Compound & Space group & Case & Method & Remark & Result & measured \\
\hline
tetradymite-type Sb2SeTe2 & - & biaxial ε_∥ = +1%, (0001) plane & r2SCAN+rVV10 & doubtful: so small a gap may close between the k-points & calculated bandgap energy 0.1 eV & unstrained Sb2SeTe2 (R-3m): band gap = 0.34 eV (296 K, optical transmission) \\
antimony dioxide & #141 & - & PBE+D3 & - & mean atomic volume 16 Å^3/atom & SbO2 (Pna21): volume = 12.83 Å³/atom (diffraction) \\